Simulation summary

At the rev-vdW-DF2 level, h-boron nitride (-3% (0001) biaxial strain) shows a cell length a of 2.436 Å, a lattice parameter c of 6.551 Å, a crystallographic density Dx of 2.447 g/cm³, a mean distance to the closest neighbouring atom of 1.407 Å, a shortest B–neighbor distance in the first coordination shell of 1.407 Å and a maximum distance from B to its first-shell neighbors of 1.407 Å. Experimentally, unstrained BN (graphite-like, P63/mmc) has a density of 2.25 g/cm³ (crystal specific gravity). Experimentally, unstrained BN (hexagonal, P63/mmc) has a = 2.5, c = 6.65 Å. According to DFT-PBEsol, GdBi2O4I in P4/mmm (at a pressure of 4 GPa) has a cell length a of 3.882 Å, a lattice parameter c of 9.179 Å, a crystallographic density Dx of 9.197 g/cm³, a mean distance to the closest neighbouring atom of 2.401 Å, a shortest Gd–neighbor distance in the first coordination shell of 2.382 Å and a maximum distance from Gd to its first-shell neighbors of 2.382 Å. When GdBi2O4I (P4/mmm) at ambient pressure is measured, a = 3.926, c = 9.578 Å (diffraction). According to DFT-PBEsol, In2PSb in R3m (at 2 GPa) has a cell length a of 4.324 Å, a lattice parameter c of 21.34 Å, a crystallographic density Dx of 5.512 g/cm³ and a mean distance to the closest neighbouring atom of 2.590 Å. According to rev-vdW-DF2, SnGe3Se4 in Pm (uniaxially strained by +0.75% along [010]) has a cell length a of 4.388 Å, a cell length b of 3.993 Å, a lattice parameter c of 11.22 Å, a crystallographic density Dx of 5.510 g/cm³, a mean distance to the closest neighbouring atom of 2.614 Å and a shortest Ge–neighbor distance in the first coordination shell of 2.560 Å. According to DFT-PBE, NbGaBi in Cc has a cell length a of 5.648 Å, a cell length b of 9.867 Å, a lattice parameter c of 9.854 Å, a crystallographic density Dx of 9.314 g/cm³, a mean distance to the closest neighbouring atom of 2.817 Å and an angle between the a and c axes of the conventional cell of 105.2 deg. At the DFT-PBE level, AuIn in P4/mmm shows a cell length a of 3.781 Å, a lattice parameter c of 2.980 Å, a crystallographic density Dx of 12.15 g/cm³, a mean distance to the closest neighbouring atom of 2.980 Å, a shortest In–neighbor distance in the first coordination shell of 2.980 Å and a maximum distance from In to its first-shell neighbors of 3.061 Å. According to DFT-PBE, Ge3Si in P3m1 has a cell length a of 4.006 Å, a lattice parameter c of 13.14 Å, a crystallographic density Dx of 4.471 g/cm³ and a mean distance to the closest neighbouring atom of 2.448 Å. At the DFT-PBE level, La5YO9 in P3m1 (+0.75% (11-20) biaxial strain) shows a cell length a of 3.918 Å, a lattice parameter c of 18.56 Å, a crystallographic density Dx of 6.290 g/cm³, a mean distance to the closest neighbouring atom of 2.404 Å, a shortest Y–neighbor distance in the first coordination shell of 2.244 Å and a maximum distance from Y to its first-shell neighbors of 2.308 Å. At the DFT-PBE level, Ta3Al5 in Pmmm shows a cell length a of 3.876 Å, a cell length b of 4.077 Å, a lattice parameter c of 8.309 Å, a crystallographic density Dx of 8.569 g/cm³, a mean distance to the closest neighbouring atom of 2.775 Å and a shortest Al–neighbor distance in the first coordination shell of 2.738 Å. At the DFT-PBE level, NiAuP3 in C2/m shows a cell length a of 5.732 Å, a cell length b of 14.78 Å, a lattice parameter c of 4.288 Å and an angle between the a and c axes of the conventional cell of 115.3 deg. At the rVV10 level, AsSb3 in Cm (+0.5% (100) biaxial strain) shows a cell length a of 12.11 Å, a cell length b of 4.249 Å, a lattice parameter c of 4.890 Å, a crystallographic density Dx of 5.815 g/cm³, a mean distance to the closest neighbouring atom of 2.781 Å and a shortest As–neighbor distance in the first coordination shell of 2.707 Å. At the PBE+D3(BJ) level, TaPtS4 in P2/m shows a cell length a of 5.489 Å, a cell length b of 3.498 Å, a lattice parameter c of 5.977 Å, a crystallographic density Dx of 7.296 g/cm³, a mean distance to the closest neighbouring atom of 2.427 Å and an angle between the a and c axes of the conventional cell of 90.47 deg. At the DFT-r2SCAN level, CdZn3SeTe3 in P3m1 (at a pressure of 3 GPa) shows a cell length a of 4.223 Å, a lattice parameter c of 14.06 Å, a crystallographic density Dx of 5.890 g/cm³ and a mean distance to the closest neighbouring atom of 2.577 Å. At the PBE+U level, In2Cr2Ga2O9 in Pbam shows a cell length a of 7.212 Å, a cell length b of 8.646 Å and a lattice parameter c of 6.110 Å. At the DFT-r2SCAN level, GeSiO4 in Fmmm (at a pressure of 16 GPa) shows a cell length a of 5.371 Å, a cell length b of 12.16 Å, a lattice parameter c of 12.59 Å, a crystallographic density Dx of 2.661 g/cm³, a mean distance to the closest neighbouring atom of 1.593 Å and a shortest O–neighbor distance in the first coordination shell of 1.561 Å. According to DFT-r2SCAN, Ti4AlC2As in P-6m2 has a cell length a of 3.124 Å, a lattice parameter c of 12.89 Å, a crystallographic density Dx of 4.837 g/cm³, a mean distance to the closest neighbouring atom of 2.289 Å, a shortest Ti–neighbor distance in the first coordination shell of 2.130 Å and a maximum distance from Ti to its first-shell neighbors of 2.140 Å.